DFT results

According to PBEsol, Ta2O5 [Pmmn, No. 59] (ε_biax = +2.25% in the (001) plane) has an electron effective mass of 0.42 mₑ. At the PBE level, InS [Pnnm, No. 58] (ε_biax = +1.2% in the (100) plane) (remark: without LO-TO splitting) shows a maximum zone-center phonon frequency (no LO-TO splitting) of 313 cm^-1. In experiments on unstrained InS (Pnnm), the highest zone-centre phonon is 317.6 cm⁻¹ (single crystal, 300 K, Raman scattering). According to PBEsol, InAl2GaPAs3 [Pm] (+1.5% biaxial strain in the (001) plane) has a theoretical energy band gap of 0.89 eV. At the PBE level, LiAgSO4 [P6_3, No. 173] (same cell size and shape as KLiSO4) (remark: without LO-TO splitting) shows a maximum zone-center phonon frequency (no LO-TO splitting) of 1131 cm^-1. According to PBE, CaF2 [Fm-3m] (-1% biaxial strain in the (001) plane) has a ρ_calc of 3.139 g/cc, a mean distance to the closest neighbouring atom of 2.376 Å, a shortest Ca–neighbor distance in the first coordination shell of 2.376 Å, a distance from calcium to the furthest atom in its first coordination sphere of 2.376 Å and a perpendicular strain ε_⊥ along the (001) normal of 0.535 %. In experiments on unstrained CaF2 (cubic, Fm-3m), the density is 3.18 g/cm³ (293 K). At the rigid-ion Morse (force field) level, ZnSnO3 [C2/m] (+0.8% biaxial strain in the (100) plane) shows a strain energy per atom of 1.054 meV atom⁻¹ and an average in-plane stress (tensile positive) of 1.737 GPa. At the r²SCAN level, half-Heusler FeVSb shows a min. optical phonon freq. at Γ (imag. as negative) of 221.0 cm^-1. According to SevenNet-0 (machine-learned potential), Pb2HfNbO6 [Fm-3m] has a ΔH_f of -2.25 eV atom⁻¹. At the optB88-vdW level, NiCo2Si6 [I4/mmm, No. 139] shows an average DOS within approximately ±0.2 eV of the Fermi level of 0.256 states/eV per atom. At the PBE level, Sn3HfO8 [C2/m, No. 12] (same cell size and shape as HfTi3O8) shows a theoretical energy band gap of 3.12 eV. According to PBEsol, wurtzite BeSe [P63mc] has a cell volume per atom of 16.9 Å3/atom. According to RPBE+D3, hcp Li [P63/mmc] has an average DOS within approximately ±0.2 eV of the Fermi level of 0.489 states/eV per atom and a mean Fermi velocity ⟨v_F⟩ of 7.696 10⁵ m/s. According to HSE06@PBE, SiWO5 [I4mm, No. 107] (P = 6 GPa) has a theoretical energy band gap of 3.51 eV. At the PBEsol level, Mo4WZrN6 [P3m1, No. 156] ([1-100] axis strained uniaxially by -3%) shows an average DOS within approximately ±0.4 eV of the Fermi level of 0.416 states/eV per atom, a strain energy per atom of 14.51 meV atom⁻¹ and a σ_uniaxial (tensile > 0) of -15.20 GPa. At the GFN1-xTB (tight binding) level, rutile TiO2 (ε_biax = +1.5% in the (001) plane) shows a strain energy per atom of 2.884 meV atom⁻¹ and an average in-plane stress (tensile positive) of 3.228 GPa. According to LDA, MoW3O12 [P4, No. 75] (remark: doubtful) has a harmonic mean of the directional hole effective masses of 1.777 mₑ. According to PBEsol, rock-salt TaC [Fm-3m] (-0.75% uniaxial strain along [111]) has a unit-cell edge length a of 4.439 Å, a ρ_calc of 14.65 g/cc, a mean distance to the closest neighbouring atom of 2.220 Å, a shortest C–neighbor distance in the first coordination shell of 2.220 Å, a distance from carbon to the furthest atom in its first coordination sphere of 2.220 Å and an avg. transverse strain ε_T of 0.223 %. Measurements on unstrained TaC (Fm-3m) find a = 4.45 Å and a density of 14.1 g/cm³. At the PBEsol level, cubic double perovskite OsCaBa2O6 (ε_biax = -1% in the (111) plane) (remark: not the ground state) shows a unit-cell edge length a of 8.295 Å, a ρ_calc of 6.996 g/cc, a mean distance to the closest neighbouring atom of 2.150 Å, a shortest Ba–neighbor distance in the first coordination shell of 2.916 Å, a distance from barium to the furthest atom in its first coordination sphere of 2.987 Å and a perpendicular strain ε_⊥ along the (111) normal of 1.007 %. In experiments on unstrained OsCaBa2O6 (B-site ordered cubic double perovskite, Fm-3m), a = 8.362 Å (powder, 280 K, Rietveld refinement). At the PET-OMat-S (machine-learned potential) level, Ni5Ir6Mn [P4/mmm, No. 123] shows a ΔH_f of 0.00 eV atom⁻¹. At the HSE06 level, α-CoSO4 (P = 3 GPa) shows a net magnetization of 0.50 μB per atom. At the PBEsol level, rutile-type CoF2 (ε_biax = -3% in the (001) plane) shows a cell volume per atom of 11.1 Å3/atom. In the lab, unstrained CoF2 (P42/mnm) shows a volume of 11.69 Å³/atom (diffraction). At the r²SCAN level, TiSiC2 [P6_3mc, No. 186] shows an electron effective mass of 0.39 mₑ. According to r²SCAN, a sheet of SnSSe (uniaxial strain of +1.2% parallel to the shortest primitive vector) has a harmonic mean of the directional hole effective masses of 0.425 mₑ, a strain energy per atom of 1.165 meV atom⁻¹ and a 2D uniaxial stress σ (positive in tension) of 0.780 N/m. According to PBEsol, Ag3Sb [Pmmn, No. 59] (ε_biax = +3% in the (010) plane) has a theoretical energy band gap of 0.00 eV. In experiments on unstrained Ag3Sb (phase not stated), the band gap is 0 eV (metallic, no gap). According to LDA, ZrCl4 [P2/c, No. 13] ([100] axis strained uniaxially by -1.2%) has a cell volume per atom of 24.7 Å3/atom. Experiment gives unstrained ZrCl4 (P2/c) a volume of 27.82 Å³/atom (diffraction). According to GFN1-xTB (tight binding), Sn2Si6C7Ge [P3m1, No. 156] (ε_biax = +1.6% in the (0001) plane) has a cell volume per atom of 13.2 Å3/atom. According to PBEsol, Cd5SSe4 [R3m, No. 160] has an electron effective mass of 0.06 mₑ. According to MACE-MPA-0 (machine-learned potential), ZnNi4Mn2Ge [C2/m, No. 12] has a polycrystalline shear modulus in the Voigt-Reuss-Hill approximation of 57.02 GPa, an E_VRH of 153.1 GPa, a ν (Hill average) of 0.343, a longitudinal acoustic velocity (polycrystalline average) of 5.373 km s⁻¹, a transverse elastic wave velocity in the polycrystal of 2.628 km s⁻¹ and a Debye characteristic temperature from elastic data of 382.4 K. At the PBE level, GeSi5C5Sn [P3m1] (remark: doubtful: it includes the strain energy of another functional's geometry) shows a ΔH_f of 0.29 eV atom⁻¹. At the r²SCAN level, MnFeNiO4 [Imma] (at 7.5 GPa) shows an average DOS within approximately ±0.4 eV of the Fermi level of 0.257 states/eV per atom, a near-E_F spin polarization of 99.98 % and a max. atomic spin moment m_s of 3.747 μB. At the CHGNet 0.3.0 (machine-learned potential) level, Te2MoO9 [P4/mmm, No. 123] (remark: without LO-TO splitting) shows a maximum zone-center phonon frequency (no LO-TO splitting) of 807 cm^-1. At the PBEsol level, Fe5Co3 [Im-3m] shows an average DOS within approximately ±0.2 eV of the Fermi level of 0.493 states/eV per atom, a near-E_F spin polarization of -34.78 % and a max. atomic spin moment m_s of 2.653 μB.